DFT results

Cu2Hg3Ga2S2Cl6 (P-1, #2) by HSEsol, of the electrons alone, at long wavelengths => birefringence 0.681, refractive index 2.079
Hf2TiO6 (hafnium titanium oxide) (Pbcn, #60) by r2SCAN, of the electrons alone, at long wavelengths => birefringence 0.093, refractive index 2.255
FeAsO4 (Cmmm) by HSE06, on the structure from r2SCAN+U, of the electrons alone, at long wavelengths => birefringence 0.199, refractive index 2.197
tungsten(IV) sulfide (P63/mmc, #194) by HSE06+D3, of the electrons alone, at long wavelengths => birefringence 1.116, refractive index 3.298 [experiment: size of the birefringence 1.31 (roughly, optically negative, for light of 1,550 nm, by spectroscopic ellipsometry, on exfoliated multilayer flakes), refractive index 2.44 (layered, uniaxial, at 1550 nm, along c, spectroscopic ellipsometry)]
Ti3SnO7 (titanium tin oxide) (P21/m, #11) by r2SCANh, of the electrons alone, at long wavelengths => birefringence 0.086, refractive index 2.413
Sc2Si4O11 (C2221, #20) by r2SCAN, of the electrons alone, at long wavelengths => birefringence 0.056, refractive index 1.756
CsNa2Be6(BO3)5 (C2, #5) by r2SCAN, of the electrons alone, at long wavelengths => birefringence 0.045, refractive index 1.554
LaBiAl2O6 (lanthanum bismuth aluminum oxide) (R3, #146) by r2SCANh, of the electrons alone, at long wavelengths => birefringence 0.046, refractive index 2.195
SrSnSe2 (strontium tin selenide) (R-3m, #166) by r2SCAN, of the electrons alone, at long wavelengths => birefringence 0.235, refractive index 2.869
cubic barium metatitanate (Pm-3m, #221) by HSE06, of the electrons alone, at long wavelengths => birefringence 0.000, refractive index 2.330 [experiment: refractive index 2.4 (cubic perovskite, single crystal, paraelectric phase); BaTiO3 (P4mm): size of the birefringence 0.064 (single crystal, at 600 nm)]
LuBO3 (P-62c) by PBE0, of the electrons alone, at long wavelengths => birefringence 0.040, refractive index 1.714
dilithium tetrafluoroberyllate (Cmcm, #63) by r2SCAN, of the electrons alone, at long wavelengths => birefringence 0.003, refractive index 1.386 [experiment: Li2BeF4 (rhombohedral, R-3): size of the birefringence 0.006, refractive index 1.3]
LiGaAl3P3Se2 (Cmc21, #36) by r2SCANh, of the electrons alone, at long wavelengths => birefringence 0.162, refractive index 2.478
TlLaO3 (thallium lanthanum oxide) (P63cm, #185) by r2SCAN, of the electrons alone, at long wavelengths => birefringence 0.071, refractive index 2.213
TaAs4O8F (P4mm, #99) by HSE06, of the electrons alone, at long wavelengths => birefringence 0.323, refractive index 1.770
Pb4MgS5 (lead magnesium sulfide) (R-3m, #166) by r2SCAN, of the electrons alone, at long wavelengths => birefringence 0.043, refractive index 3.361
BT2 (C2, #5) by r2SCAN, of the electrons alone, at long wavelengths => birefringence 0.064, refractive index 2.210
LiTiOF3 (P21) by r2SCANh, of the electrons alone, at long wavelengths => birefringence 0.245, refractive index 1.724
Pr2HfAs2F4 (P-3m1) by r2SCAN, of the electrons alone, at long wavelengths => birefringence 1.186, refractive index 3.145
monoclinic lithium metavanadate (C2/c, #15) by r2SCAN, of the electrons alone, at long wavelengths => birefringence 0.192, refractive index 1.913
LuMgHgAuS4 (P2/m) by HSEsol, of the electrons alone, at long wavelengths => birefringence 0.548, refractive index 2.327
MgAl2SiP4 (Pc, #7) by r2SCAN, of the electrons alone, at long wavelengths => birefringence 0.055, refractive index 2.743
Ba2Hg(BO3)2 (C2/m, #12) by r2SCAN0, of the electrons alone, at long wavelengths => birefringence 0.099, refractive index 1.820
copper(II) metavanadate (P-1, #2) by HSE06, on the structure from r2SCAN+U, of the electrons alone, at long wavelengths => birefringence 0.154, refractive index 2.129
beta-copper divanadate by HSE06, on the structure from r2SCAN+U, of the electrons alone, at long wavelengths => birefringence 0.200, refractive index 2.022 [experiment: refractive index 2.055 (β, at 589 nm)]
SrC2N4H2 (C2/c, #15) by r2SCANh, of the electrons alone, at long wavelengths => birefringence 0.316, refractive index 1.680
BiIn2Te4 (bismuth indium telluride) (I4/m, #87) by HSE06, on the structure from r2SCAN+rVV10, of the electrons alone, at long wavelengths => birefringence 0.266, refractive index 3.271
Zr3GeO8 (I-42m, #121) by r2SCAN, of the electrons alone, at long wavelengths => birefringence 0.086, refractive index 2.187
PbTi3O7 (lead titanium oxide) (Cm, #8) by HSE06, of the electrons alone, at long wavelengths => birefringence 0.166, refractive index 2.280
Li2AlBTe4 (I-4, #82) by B3LYP, of the electrons alone, at long wavelengths => birefringence 0.071, refractive index 2.444
LiSrCuSiS4 (Pc, #7) by r2SCAN, of the electrons alone, at long wavelengths => birefringence 0.030, refractive index 2.229
alpha-quartz silicon(IV) oxide (P3221, #154) by r2SCAN, of the electrons alone, at long wavelengths => birefringence 0.009, refractive index 1.543 [experiment: size of the birefringence 0.009 (quartz, amethyst quartz), refractive index 1.553 (quartz, at 589.3 nm, 293 K)]